Calculations on monoclinic TeCl3 in #8 (6 GPa) with DSH yield a calculated smallest direct gap of 4.346 eV. With HSE, we obtain for rhombohedral HfS2 in #166 a calculated smallest direct gap of 2.866 eV. Calculations on KI2 in R-3m with DD-r²SCANH yield a calculated smallest direct gap of 2.928 eV. With HSE, we obtain for Sc3CuO6 in P-1 (on the lattice of Gd3CuO6) a calculated smallest direct gap of 2.123 eV. Calculations on Al2AsSb in Pmm2 with DFT-LDA yield a calculated smallest direct gap of 0.679 eV. Calculations on hexagonal BN (P63/mmc before relaxation) with DD-r²SCANH yield a calculated smallest direct gap of 7.001 eV. In experiments on BN (hexagonal (layered), P63/mmc), the smallest direct gap is 6.42 eV (film, 300 K, photocurrent excitation spectroscopy). Calculations on tetragonal MgPb2S2Se in #139 with GGA-PBEsol yield a calculated smallest direct gap of 1.061 eV. With B3PW91, we obtain for tetragonal PbO2 in #136 (constrained to the SnO2 lattice) a calculated smallest direct gap of 1.897 eV. With mTASK, we obtain for monoclinic CsAlSe2 in #15 a calculated smallest direct gap of 5.759 eV. With HSE, we obtain for tetragonal Pb4ZnS3Se2 in #107 a calculated smallest direct gap of 1.482 eV and a hole effective mass (harmonic mean over directions) of 0.696 m0. With HISS+SOC, we obtain for Sc2SnSe4 in C2/m a calculated smallest direct gap of 1.704 eV. With N12-SX, we obtain for tetragonal CuIn3As2Se2 in #115 a calculated smallest direct gap of 0.438 eV. Calculations on Li3P in Pm-3n with PBEsol+SOC yield a calculated smallest direct gap of 1.027 eV. Calculations on triclinic Be2Al2Si2P5N in #1 (-3.6% axial strain in the [100] direction) with r²SCAN yield a calculated smallest direct gap of 1.054 eV. With HSE, we obtain for InGaP2 in Pmn21 a calculated smallest direct gap of 1.755 eV. In experiments on Ga0.5In0.5P (alloy, F-43m), the band gap is 1.9 eV (298 K, direct, random alloy (disordered Ga/In)). Calculations on tetragonal Ca2In2O5 in #121 with GW (G0W0@r²SCAN) yield a calculated smallest direct gap of 3.038 eV. Calculations on monoclinic AgBiO2 in #12 with HSE yield a calculated smallest direct gap of 3.257 eV. Calculations on wurtzite LaN with rSCAN yield a calculated smallest direct gap of 1.740 eV. Calculations on Hf2GeN4 in I-42d (+1.2% uniaxial strain along [001]) with HSE yield a calculated smallest direct gap of 2.771 eV, an E(ε) − E(0) of 1.464 meV/atom and a uniaxial normal stress (compression negative) of 3.032 GPa. Calculations on rhombohedral RbSbTe2 in #160 with HSE yield a calculated smallest direct gap of 1.655 eV and a hole effective mass (harmonic mean over directions) of 0.952 m0. Calculations on Cs2NaInI4 in P2/m with rVV10 yield a calculated smallest direct gap of 2.747 eV. With DFT-LDA, we obtain for trigonal Zr2SnPtSe8 in #156 (+3% (0001) biaxial strain, out-of-plane dimension fixed) (remark: doubtful: the gap is so narrow that the bands may be crossed or inverted) a calculated smallest direct gap of 0.759 eV. Calculations on rhombohedral MgTe in #166 (+0.5% (0001) biaxial strain) with HSE06+D3(BJ) yield a calculated smallest direct gap of 2.822 eV. When unstrained MgTe (F-43m) is measured, the band gap is 3.5 eV (quoted in the Experimental column of Table 1). Calculations on trigonal GaAl3N4 in #156 (15 GPa) with HSEsol yield a calculated smallest direct gap of 5.195 eV. As measured, Al0.75Ga0.25N (alloy, wurtzite, P63mc) has a band gap of 5.25 eV (film, 300 K, deep-UV photoluminescence). Calculations on KYSSe in R3m with DD-r²SCANH yield a calculated smallest direct gap of 4.315 eV. Calculations on rhombohedral BiAuTe2 in #166 with GGA-PBEsol yield a calculated smallest direct gap of 0.963 eV. Calculations on orthorhombic AgCNS in #58 (+1.5% (001) biaxial strain) with EV93 yield a calculated smallest direct gap of 2.706 eV. With HSE, we obtain for rhombohedral In3Al2Sb2As3 in #160 a calculated smallest direct gap of 0.228 eV. With evGW@r²SCAN, we obtain for trigonal Zn4SSe3 in #156 (-1% (0001) biaxial strain) a calculated smallest direct gap of 3.092 eV. With PBE0, we obtain for rhombohedral NaAsSe2 in #160 a calculated smallest direct gap of 2.453 eV. In the lab, NaAsSe2 (Pc) shows a band gap of 1.75 eV (powder, optical absorption edge). With PBEsol0+SOC, we obtain for rhombohedral Cd5S2Se3 in #160 a calculated smallest direct gap of 1.986 eV. With r²SCAN0, we obtain for monoclinic Sr3Al2As4 in #12 a calculated smallest direct gap of 1.791 eV.